r2SCAN+rVV10 predicts that Sc substituting for Zr in cubic CoZrF6 in Fm-3m (1 in 4) (remark: doubtful: the cells may be in different spin or electronic states, so their differences needn't come from the stated change) has an average DOS within approximately ±0.4 eV of the Fermi level of 0.380 states/eV per atom.
GGA-PBE predicts that 3R-AgNiO2 in R-3m has an average DOS within approximately ±0.4 eV of the Fermi level of 0.481 states/eV per atom, a near-E_F spin polarization of 71.13 % and a max. atomic spin moment m_s of 0.736 μB. Experiment gives AgNiO2 (2H delafossite, charge-ordered tripled cell, P6322) an ordered moment of 1.552 μB (for Ni, 4 K, neutron powder diffraction).
r²SCAN gives a Te atom occupying a P lattice site (TeP) in hexagonal TaP (tantalum phosphide) in P-6m2 (25% Te-doped, under -1.2% (0001) epitaxial strain) an average DOS within approximately ±0.4 eV of the Fermi level of 0.320 states/eV per atom.
DFT-LDA gives rhombohedral In2Al2AsSb3 in R3m an average DOS within approximately ±0.4 eV of the Fermi level of 0.052 states/eV per atom.
RPBE gives a neutral Si vacancy (10-fold site) in TiCoGe2Si2 in R3m (24-atom cell) an average DOS within approximately ±0.4 eV of the Fermi level of 0.450 states/eV per atom.
GGA-PBEsol gives neutral antisite In on the Co sublattice (InCo) in shandite-type Co3In2S2 (28-atom host supercell) an average DOS within approximately ±0.4 eV of the Fermi level of 0.548 states/eV per atom.
DFT-LDA gives a neutral Sb-on-Mg antisite (site 5 of 7) in Mg14SnSb in Amm2 (32-atom cell) (remark: doubtful) an average DOS within approximately ±0.4 eV of the Fermi level of 0.383 states/eV per atom.
GGA-PBE gives orthorhombic WHf2ReSe8 (tungsten hafnium rhenium selenide) in Pmm2 an average DOS within approximately ±0.4 eV of the Fermi level of 0.425 states/eV per atom.
GGA-PBE predicts that a Hf atom occupying a Ba lattice site (HfBa) in hexagonal Ba3N (barium nitride) in P6_3/mcm (1 of 18 replaced) has an average DOS within approximately ±0.4 eV of the Fermi level of 0.967 states/eV per atom.
GGA-PBE predicts that P substituting for B in LiRhB2 in P-6m2 (1 in 12) (remark: doubtful: the average over energy may be far from the value at the Fermi level itself, and can even change the other way) has an average DOS within approximately ±0.4 eV of the Fermi level of 0.361 states/eV per atom.
GFN1-xTB (tight binding) gives hexagonal NbW2MoSe8 (niobium tungsten molybdenum selenide) in P-6m2 an average DOS within approximately ±0.4 eV of the Fermi level of 0.297 states/eV per atom, a polycrystalline shear modulus in the Voigt-Reuss-Hill approximation of 26.28 GPa, an isotropic Young's modulus in the Voigt–Reuss–Hill (VRH) scheme of 67.42 GPa, a second-order elastic constant C11 of 143.8 GPa, a second-order elastic constant C12 of 28.01 GPa and a second-order elastic constant C13 of 13.04 GPa.
GGA-PBEsol gives a neutral Pt vacancy in MnPtFe6 in P4/mmm (32-atom cell) (remark: doubtful) an average DOS within approximately ±0.4 eV of the Fermi level of 1.244 states/eV per atom, a near-E_F spin polarization of -7.23 %, a M_tot per cell of 30.43 μB and a max. atomic spin moment m_s of 2.390 μB.
vdW-DF-C09 predicts that orthorhombic HfTaSi (hafnium tantalum silicide) in Fmmm has an average DOS within approximately ±0.4 eV of the Fermi level of 0.529 states/eV per atom.
r²SCAN predicts that Fe substituting for Co in TiCoNiSi6 in P3m1 (1 in 4) has an average DOS within approximately ±0.4 eV of the Fermi level of 0.274 states/eV per atom.
GGA-PBE predicts that a neutral Ta vacancy (site 2 of 2) in Ta3NbC4 in P4/mmm (32-atom cell) has an average DOS within approximately ±0.4 eV of the Fermi level of 0.315 states/eV per atom.
TPSS gives a Sb atom occupying a Si lattice site (SbSi) (next to 5 Pd and 4 Pt) in orthorhombic Pt2Pd4Si3 (platinum palladium silicide) in Amm2 (with 8.33% antimony) an average DOS within approximately ±0.4 eV of the Fermi level of 0.191 states/eV per atom.
LAK predicts that a Br atom occupying a Te lattice site (BrTe) (7-fold site) in orthorhombic Rh3Te2 (rhodium telluride) in Cmcm (with 25% bromine) has an average DOS within approximately ±0.4 eV of the Fermi level of 0.634 states/eV per atom.
BLYP gives the neutral La self-interstitial (La_i) in tetragonal LaPt2Si2 (lanthanum platinum silicide) in I4/mmm (25-atom host supercell) an average DOS within approximately ±0.4 eV of the Fermi level of 0.365 states/eV per atom.
r²SCAN gives a neutral C vacancy (site 3 of 6) in Ti2Ta2NbVC6 in Amm2 (24-atom cell) an average DOS within approximately ±0.4 eV of the Fermi level of 0.365 states/eV per atom.
GGA-PBEsol gives Zn substituting for Pt in MnPtSb in F-43m (12.5% Zn) (remark: doubtful: the average over energy may be far from the value at the Fermi level itself, and can even change the other way) an average DOS within approximately ±0.4 eV of the Fermi level of 0.281 states/eV per atom and a near-E_F spin polarization of 55.11 %.
GGA-PBEsol predicts that a neutral Ge-on-Pd antisite (site 5 of 5) in PtPd5GeSi2 in P1 (27-atom cell) has an average DOS within approximately ±0.4 eV of the Fermi level of 0.243 states/eV per atom.
AM05 gives TiHfCN in R3m an average DOS within approximately ±0.4 eV of the Fermi level of 0.295 states/eV per atom.
PBE+D3(BJ) gives monoclinic MoReS4 (molybdenum rhenium sulfide) in C2/m an average DOS within approximately ±0.4 eV of the Fermi level of 0.411 states/eV per atom.
GGA-PBE gives NiAs-type TiAs an average DOS within approximately ±0.4 eV of the Fermi level of 0.746 states/eV per atom.